Calculated properties

## Li<sub>2</sub>Ga<sub>3</sub> (I4<sub>1</sub>/amd, #141)
r2SCAN results
bulk modulus: 51 GPa

## TiAu<sub>2</sub> (Cmcm, #63)
r2SCAN results
volume: 16.8 Å³ per atom
experiment: TiAu2 (I4/mmm): volume 16.74 Å³/atom (diffraction)

## hexagonal Cs<sub>2</sub>AgCrCl<sub>6</sub>
r2SCAN results
largest atomic moment: 2.77 μB
magnetisation: 0.00 T
lead of parallel spins over the best other order: -1 meV per magnetic atom

## LuZrSb (I4/mmm)
r2SCAN results
formation energy: -0.84 eV per atom

## ScWO4 (C2/m)
r2SCANh results
formation energy: -2.90 eV per atom

## BaAuP (P63/mmc)
PBE results
volume: 26.1 Å³ per atom

## OsGa<sub>2</sub>Al (P4<sub>2</sub>/mnm, #136)
PBE results
calculated least direct gap: 0.75 eV

## Ti<sub>4</sub>TcSi<sub>3</sub> (I4/mcm, #140)
r2SCAN results
volume: 14.7 Å³ per atom

## Co4Cr16O39 (Pmm2)
r2SCAN+U results
density: 4.99 g/cm³
energy above competing phases: 63 meV/atom

## Al<sub>2</sub>O<sub>2</sub>BrCl (Pm, #6)
r2SCAN+rVV10 results
volume: 16.6 Å³ per atom

## TcCl<sub>2</sub>F<sub>2</sub> (P-42<sub>1</sub>m, #113)
r2SCAN results
volume: 18.9 Å³ per atom

## strontium metaborate (C2, #5)
HSE06 results
calculated least direct gap: 6.97 eV

## KCoIO<sub>6</sub> (Imma, #74)
r2SCAN+U results
largest atomic moment: 0.65 μB
magnetisation: 0.00 T
lead of parallel spins over the best other order: -76 meV per magnetic atom

## Am<sub>2</sub>O<sub>2</sub>(CN<sub>2</sub>) (P-3m1, #164)
r2SCAN results
largest atomic moment: 5.39 μB
magnetisation: 0.00 T
lead of parallel spins over the best other order: -10 meV per magnetic atom

## KBiO<sub>2</sub> (Pm, #6)
rev-vdW-DF2 results
volume: 19.0 Å³ per atom
experiment: KBiO2 (C2/c): volume 18.92 Å³/atom (diffraction)

## Li<sub>7</sub>Ir<sub>6</sub>In<sub>3</sub> (R-3m, #166)
r2SCAN results
magnetic moment: 0.00 μB per atom

## Ga<sub>2</sub>CrMoO<sub>6</sub> (R3, #146), transition: Néel
r2SCAN linear response, mean field results
mean-field Néel temperature by linear response: 879 K

## MgV<sub>3</sub>O<sub>6</sub> (P1, #1)
r2SCAN+U results
volume: 10.0 Å³ per atom

## Y<sub>2</sub>ScH<sub>3</sub>Te<sub>3</sub> (P-62m, #189), gap: G0W0, wavelength: 480, thickness: 500
r2SCAN+rVV10 with independent particles and G0W0's gap, at long wavelengths results
long-wave refractive index by independent particles: 3.08
long-wave birefringence by independent particles: 0.172

## BiCuF6 (P21/c)
r2SCAN results
volume: 15.2 Å³ per atom

## Li<sub>3</sub>ScIr<sub>2</sub>Sb<sub>2</sub> (I-42d, #122)
r2SCAN results
formation energy: -0.67 eV per atom

## KCrSn2O6 (P2/m)
r2SCAN+U results
density: 4.51 g/cm³

## BaV6O12 (I4/m)
r2SCAN+U results
remark: the magnetic order is undecided
largest atomic moment: 1.44 μB
magnetisation: 0.42 T
lead of parallel spins over the best other order: 0.0 meV per magnetic atom

## CdV<sub>2</sub>O<sub>4</sub> (I4<sub>1</sub>/a, #88)
r2SCAN+U results
density: 5.59 g/cm³
energy above competing phases: -26 meV/atom
experiment: CdV2O4 (Fd-3m): density 5500 kg/m³, or 5.5 g/cm³